VMo2C2 (Cm) by DFT-r2SCAN → volume 11 Å³ per atom
zirconium phosphite (Zr(HPO3)2) (P-3m1, No. 164) by r2SCAN+rVV10 → volume 12 Å³ per atom [lab value: volume 12.89 Å³/atom (diffraction)]